First-principles data

At the r2SCAN+D3(BJ)-ATM level, TaMoS3Te in P3m1 (remark: doubtful) shows a density of states N(E) averaged over approximately EF ± 0.4 eV of 0.356 states/eV per atom. Experiment gives Co0.75Mn0.25 (alloy, Fm-3m) an ordered moment of 0.6 μB (for Co, average moment). According to DFT (PBEsol), MnCo3 in P4/mmm has a density of states N(E) averaged over approximately EF ± 0.4 eV of 1.184 states/eV per atom, a near-EF spin polarization of -37.16 % and a maximum site-projected spin moment of 2.800 μ_B. At the rSCAN level, TaSnS2Se2 in P3m1 shows a density of states N(E) averaged over approximately EF ± 0.4 eV of 0.292 states/eV per atom. At the rVV10 level, As at the Te position (As_Te) in WZrS2Te2 in P-6m2 (substituted fraction x = 1/8) shows a density of states N(E) averaged over approximately EF ± 0.4 eV of 0.532 states/eV per atom. At the DFT (PBEsol) level, a neutral Ta vacancy defect (Vac_Ta) in AlB2-type tantalum diboride in P6/mmm (simulation box of 24 atoms) shows a density of states N(E) averaged over approximately EF ± 0.4 eV of 0.220 states/eV per atom. At the r2SCAN meta-GGA level, a neutral O vacancy defect (Vac_O) (next to 1 Re and 1 W) in WReO6 in P4/mmm (simulation box of 32 atoms) shows a density of states N(E) averaged over approximately EF ± 0.4 eV of 0.250 states/eV per atom. According to r2SCAN meta-GGA, Zn at a substitutional site (Zn_Pd) in palladium (substituted fraction x = 1/27) (remark: doubtful) has a density of states N(E) averaged over approximately EF ± 0.4 eV of 1.351 states/eV per atom. According to DFT (PBEsol), a neutral B vacancy defect (Vac_B) (site 1 of 4) in Ti3NbB4 in Pm (-2.4% biaxial strain in the (010) plane of the ordered structure, 32-atom supercell) has a density of states N(E) averaged over approximately EF ± 0.4 eV of 0.521 states/eV per atom.